Computed values

WMo3Se5Te3 (P3m1) by rVV10 → calculated energy gap 0.3 eV
Ag (Im-3m) by revPBE+SOC → calculated energy gap 0.0 eV; vs experiment: Ag (phase not stated): band gap = 0 eV (a metal, no gap)
CuTe2I, 2D sheet by HSE06 → calculated energy gap 1.8 eV
TaGe (tantalum germanide) (I-4m2), keeping the GaGe lattice by PBEsol → calculated energy gap 0.0 eV
Pb2ZrTiO6 (lead zirconium titanium oxide) (Fm-3m), under an applied pressure of 7.5 GPa by LDA → calculated energy gap 2.3 eV
Si3ZrO8 (Cmmm) by HSE06@PBE → calculated energy gap 3.4 eV
intermetallic MgAuZn2 (Fm-3m) by PBEsol → calculated energy gap 0.0 eV
InGaS2 (indium gallium sulfide) (Pmn21) by PBEsol0 → calculated energy gap 2.8 eV
intermetallic MnCoAgSn (F-43m), uniaxial strain ε = -1.6% along [111] by WC → calculated energy gap 0.0 eV
WHfSi2O8 (Imm2), (001) biaxial strain, ε = -1% by HSE06@PBE → calculated energy gap 1.5 eV
orthorhombic NaH2N, uniaxial strain ε = +4.5% along [001] by mBJ → calculated energy gap 5.2 eV
Ta2O5 (tantalum oxide) (Cmmm), (100) biaxial strain, ε = -0.5% by PBE+rVV10L → calculated energy gap 2.2 eV; vs experiment: unstrained Ta2O5 (Amm2): band gap = 4.0 eV (powder, diffuse reflectance)
InGaP2 (Cm), -0.5% biaxial strain in the (001) plane by PBE → calculated energy gap 1.2 eV; vs experiment: InGaP2 (phase not stated): band gap = 1.83 eV (p-type layer in tandem cell)
Ga5As4Sb (Cm) by HSE06@PBE → calculated energy gap 0.9 eV
LuLaRu6Si4 (lutetium lanthanum ruthenium silicide) (P6/mmm), (0001) biaxial strain, ε = -2% by PBEsol → calculated energy gap 0.0 eV
BiSbTe3 (Cm) by r²SCAN+D3(BJ) (remark: doubtful: so small a gap may close between the k-points) → calculated energy gap 0.1 eV